Computed values

Crystal; Symmetry; Case; Functional; Remark; Result; expt.
Sc2Ni6B; Fm-3m; uniaxial strain ε = +2.4% along [110]; HSE12s; -; calculated energy gap 0.0 eV; -
KAg2PCl6; R3; -; DFT-PBEsol; -; conduction-band effective mass 1.19 m₀; -
TiMo3S2Te6; P3m1; -; MVS; -; DOS within ~0.4 eV of EF 0.242 states/eV per atom; -
BaSrLa2CoTe2O12; R3; -; DFT-HSE06; -; volume per atom 13 Å3/atom; -
Cs4BiAsO5; Cm; -; DFT-r2SCAN; -; conduction-band effective mass 1.31 m₀; -
Cr3Pd; Pm-3n; -; DFT-r2SCAN; -; E_f 0.5 eV per atom; -
NiCu4Al2; R-3m; uniaxial strain ε = +0.8% along [11-20]; EAM (force field); -; "total energy per atom referenced to zero strain 0.123 meV atom⁻¹; σ_uniaxial (tensile > 0) 0.362 GPa"; -
IrCu4Al7; Cmm2; pressure: 16 GPa; PET-OMat-S (machine-learned potential); -; volume per atom 13 Å3/atom; -
PtBi; P63/mmc; constrained to the PtSb lattice; r²SCAN+SOC; -; DOS within ~0.2 eV of EF 0.438 states/eV per atom; -
LaNi3PtIn6; Amm2; -; DFT-PBEsol; -; E_f -0.4 eV per atom; -
Pb2ScO3F; P4/nmm; -; WC; -; E_f -2.3 eV per atom; -
Cu4ZnCdSn2S8; C2; -; PET-OMat-S (machine-learned potential); -; volume per atom 21 Å3/atom; -
V2Zr3S3Se7; P3m1; -; rev-vdW-DF2; -; "calculated density 5.155 g/cm3; average distance from each atom to its closest neighbor 2.580 Å; lattice constant a 3.600 Å; c lattice constant 29.41 Å; average Zr-site bond length (6 nearest neighbors) 2.649 Å"; -
Ti2NbMoSe8; Cm; under biaxial strain of +1.5% in the (100) plane; r²SCAN+rVV10; -; "DOS within ~0.4 eV of EF 0.395 states/eV per atom; spin polarisation of the electronic states near the Fermi level 6.30 %; highest spin magnetic moment among all atomic sites 0.991 μ_B"; -
HfSSe; C2/m; -; rev-vdW-DF2; -; volume per atom 23 Å3/atom; -
Nb4O5; P42/nmc; +2.4% biaxial strain in the (100) plane; MS2; -; calculated energy gap 0.0 eV; -
Fe3Si; Fm-3m; -; rVV10; -; "DOS within ~0.2 eV of EF 0.861 states/eV per atom; avg. Fermi velocity vF 2.242 10⁵ m/s; spin polarisation of the electronic states near the Fermi level 1.58 %; shear modulus (VRH average) 97.94 GPa; E_VRH 254.4 GPa; elastic stiffness c11 283.6 GPa"; shear modulus 88 GPa (experimental value quoted from Rausch and Kayser), Young's modulus 203.07 GPa, C11 234.09 GPa (DO3)
Cu2MnSiSe4; Pmn21; -; TASK; -; total magnetic moment per atom 0.6 μB per atom; -
V4AuAlB2; P-6m2; -; AM05; -; calculated energy gap 0.0 eV; -
CaAl2SnO6; P-3m1; -; rev-vdW-DF2; -; volume per atom 11 Å3/atom; -
CsBe4Sb3; P4/mmm; -; WC; -; DOS within ~0.2 eV of EF 0.046 states/eV per atom; -
Xe; Fm-3m; -; HSE06+BSE; -; "binding energy E_bind of the lowest momentum-direct exciton 1.574 eV; E_opt (first bright exciton) 5.809 eV; refractive index at 589 nm including excitonic effects 1.599"; Xe (solid, Fm-3m): exciton binding energy 1 eV (Frenkel exciton, gap minus lowest exciton energy), refractive index 1.49 (at 488 nm, 60 K)
CuC2N3; Pnma; -; DFT-PBEsol; doubtful; reciprocal of the direction-averaged inverse hole effective mass 1.116 m₀; -
Ga4NP3; P3m1; pressure: 6 GPa; vdW-DF3-opt1; -; volume per atom 17 Å3/atom; -
PbSn2HgTe4; Cmmm; -; DFT (LDA); -; DOS within ~0.4 eV of EF 0.277 states/eV per atom; -
Nb3Hf3GeSi2; P-62m; constrained to the Zr3Hf3GeSi2 lattice; DFT-r2SCAN; -; "average distance from each atom to its closest neighbor 2.769 Å; average Nb-site bond length (11 nearest neighbors) 3.070 Å"; -
MgInAlTe4; I-4; -; PET-OMAD-S (machine-learned potential); -; "elastic stiffness c44 20.53 GPa; Poisson's ratio νH in the Hill approximation 0.216; aggregate compressional wave velocity VP 2.845 km/s; transverse sound velocity vt of the polycrystalline aggregate 1.713 km/s; Debye temperature ΘD from the average sound velocity 176.3 K"; -
VGe2; Fddd; -; DFT-r2SCAN; -; volume per atom 15 Å3/atom; -
Mg2SnO4; Cmc21; -; DFT-HSE06; -; "lattice constant a 3.000 Å; lattice parameter b 9.905 Å; c lattice constant 10.04 Å; calculated density 5.151 g/cm3; average distance from each atom to its closest neighbor 2.050 Å"; Mg2SnO4 (Fd-3m): density 4.74 g/cm³
Pt7Pd; Fm-3m; pressure: 12 GPa; EAM (force field); -; volume per atom 14 Å3/atom; -
Pb2CGe; R3m; uniaxial strain ε = -1.5% along [0001]; WC; -; calculated energy gap 0.0 eV; -
C10H10AuN2S8; P-1; -; PET-OMAD-S+D3(BJ) (machine-learned potential); -; E_f 0.0 eV per atom; -